When α-LiAlO2 (+0.5% [0001] uniaxial strain) is calculated with PBEsol, the unit-cell parameter a is 2.802 Å, the lattice parameter c is 14.26 Å, the mass density is 3.386 g/cm3, the mean nearest-neighbour (NN) spacing is 1.964 Å, the shortest O–neighbor distance in the first coordination shell is 1.915 Å and the maximum first-shell O–neighbour separation r_max is 2.108 Å. When unstrained LiAlO2 (R-3m) is measured, a = 2.799, c = 14.18 Å. When unstrained LiAlO2 (α, R-3m) is measured, the density is 3.41 g/cm³.
When Sr2TiSnO6 (space group P4/mmm) is calculated with PBEsol+U, the cell volume per atom is 12.6 Å^3/atom.